First-principles data

[SevenNet-l3i5 (machine-learned potential)] M-yttrium orthotantalate: average volume per atom = 12.6 Å3/atom [measured: YTaO4 (P2/c): volume 12.21 Å³/atom (diffraction)]
[MACE-MPA-0 (machine-learned potential)] AlGaPSb [Pm]: average volume per atom = 24.8 Å3/atom
[SevenNet-0 (machine-learned potential)] PtTe [P63/mmc]: average volume per atom = 22.3 Å3/atom [measured: volume 19.93 Å³/atom (diffraction)]
[PBEsol] B₂SbN [P4̄m2]: average volume per atom = 11.8 Å3/atom
[PBEsol] YTlTe2 [I4/mcm]: average volume per atom = 32.3 Å3/atom
[PBE] Ta2MoGeSi5 [Cm]: average volume per atom = 14.6 Å3/atom
[SevenNet-0 (machine-learned potential)] ilmenite zinc tin trioxide: average volume per atom = 11.9 Å3/atom
[SevenNet-0 (machine-learned potential)] Ni₉Pt₂Fe [Cmmm]: average volume per atom = 11.7 Å3/atom
[PBEsol] Si3GeSn2 [Imm2], -1.5% uniaxial strain along [010]: average volume per atom = 24.6 Å3/atom
[PBE] SnBaN₃ [Pm3̄m], external pressure of 1.5 GPa: average volume per atom = 15.6 Å3/atom
[EAM (force field)] Mg2Pb [Fm-3m], +1.5% biaxial strain in the (001) plane: average volume per atom = 30.5 Å3/atom [measured: unstrained Mg2Pb (Fm-3m): volume 26.62 Å³/atom (diffraction)]
[RPBE] TiAl [P4/nmm]: average volume per atom = 16.9 Å3/atom
[LDA] PdPtSc₂ [Fm3̄m]: average volume per atom = 16.8 Å3/atom
[r2SCAN+D4] KO₃Cl phase II [R3m]: average volume per atom = 15.8 Å3/atom [measured: KO3Cl (P21/m): volume 17.05 Å³/atom (diffraction)]
[PBEsol] Fe3PtNi8 [Pmmm], -3% biaxial strain in the (100) plane: average volume per atom = 10.8 Å3/atom
[MACE-MPA-0 (machine-learned potential)] Al₂CS [P3m1]: average volume per atom = 15.7 Å3/atom
[SevenNet-0 (machine-learned potential)] IrNi2Au [Pmmm], at 4.5 GPa: average volume per atom = 13.2 Å3/atom
[SCAN] fluoroperovskite caesium calcium fluoride: average volume per atom = 18.3 Å3/atom
[r2SCAN] TaHfC₂ [P4/mmm]: average volume per atom = 11.7 Å3/atom
[GFN1-xTB (tight binding)] Si₂GeSn [P4̄m2], ε_biax = +1.5% in the (001) plane: average volume per atom = 25.2 Å3/atom
[PET-OMat-S (machine-learned potential)] zinc tin nitride (ZnSnN₂) [Pm]: average volume per atom = 14.0 Å3/atom
[PBE] MoW₂ [Fmmm], +1.5% uniaxial deformation along [100]: average volume per atom = 16.2 Å3/atom
[r2SCAN] B4 magnesium monoxide, ε_biax = +3% in the (112̄0) plane: average volume per atom = 12.1 Å3/atom [measured: unstrained MgO (Fm-3m): volume 9.33 Å³/atom (diffraction)]
[PBEsol] Zr₄HfS₁₀ [R3̄m] (remark: doubtful: it relaxed to a cell whose proportions differ from the given one's by over 8%): average volume per atom = 19.5 Å3/atom
[GFN1-xTB (tight binding)] W2Mo2SSe7 [P3m1], -1.5% biaxial strain in the (0001) plane: average volume per atom = 18.6 Å3/atom
[rev-vdW-DF2] lithium metaphosphate (LiPO₃) [R3m]: average volume per atom = 15.6 Å3/atom [measured: LiPO3 (P21/c): volume 11.91 Å³/atom (diffraction)]
[PET-OMAD-S (machine-learned potential)] Ga₂In₂As₃P [P3m1], ε_biax = +3% in the (101̄0) plane: average volume per atom = 25.8 Å3/atom
[SevenNet-0 (machine-learned potential)] SnPtY₂O₆ [R3̄]: average volume per atom = 14.1 Å3/atom
[AM05] Sr₃Ba₃Rb₂ [R3m]: average volume per atom = 56.8 Å3/atom
[rev-vdW-DF2] SnGe₃SSe₃ [Pm]: average volume per atom = 23.8 Å3/atom
[LDA] ZrN [P63/mmc]: average volume per atom = 11.6 Å3/atom [measured: ZrN (Fm-3m): volume 11.99 Å³/atom (diffraction)]
[PBEsol] AlGaInSb₃ [Imm2], ε_biax = -1% in the (100) plane: average volume per atom = 30.3 Å3/atom